Simulation summary

GW (G0W0@PBE) predicts that ordered Ga0.75Al0.25N (space group Pm, No. 6) has a calculated lowest direct band-gap energy E_dir of 3.666 eV. Experiment gives Ga0.75Al0.25N (alloy, P63mc) a band gap of 3.95 eV (film, 106 nm, 300 K, spectroscopic ellipsometry).
PBE0 gives Hg1 Se1 Te1 Zn1 (space group R3m, No. 160) (-2% uniaxial strain along [0001]) a calculated lowest direct band-gap energy E_dir of 1.086 eV.